Computed values

crystal  symmetry  method  r2SCAN electronic dielectric constant  experiment
F6PbTh  P-6, hexagonal  r2SCAN  2.66  -
AgCs4H3  Pm-3m, cubic  r2SCAN  3.63  -
CuLi3O3  P42/mnm, tetragonal  r2SCAN  4.51  -
Mg4Nb2O9  P-3c1, trigonal  r2SCAN  3.80  -
chalcopyrite MgP2Sn  -  r2SCAN  8.09  -
RbAlSiS4  I-4  r2SCAN  3.41  -
NO2SrTa  P212121, orthorhombic  r2SCAN  6.26  -
Be2MgSe3  Cmc21, orthorhombic  r2SCAN  5.16  -
AgScTe2  P-3m1, trigonal  r2SCAN  14.08  -
AuCl6Cs2Li  C2/m, monoclinic  r2SCAN  3.50  -
cubic BAs  F-43m  r2SCAN  9.32  -
scheelite-type CaO4Se  -  r2SCAN  3.11  -
CuLiTe4Y2  P3m1, trigonal  r2SCAN  8.15  -
Be2CaF7Na  Pna21, orthorhombic  r2SCAN  1.87  -
stannite Cu2SiTe4Zn  -  r2SCAN  10.75  -
KO2Sb  C2/c, monoclinic  r2SCAN  3.54  -
gamma-Mg2O4Si  -  r2SCAN  2.90  -
TlSe-type InS2Tl  I4/mcm, tetragonal  r2SCAN  7.15  InS2Tl (C2/c): electronic permittivity = 6.55 (in the basal plane, 300 K, Wemple-DiDomenico fit to the visible and near-infrared index)
Cu5S4Sc  P2/m, monoclinic  r2SCAN  10.72  -
CaLiP7  P213, cubic  r2SCAN  5.15  -
Br5InPb2  I4/mcm, tetragonal  r2SCAN  5.79  -
CsLuTe2  R-3m, rhombohedral  r2SCAN  5.99  -
BrFHg4O2  P-1, triclinic  r2SCAN  6.22  -
BeH4Li2  P21/c, monoclinic  r2SCAN  3.12  -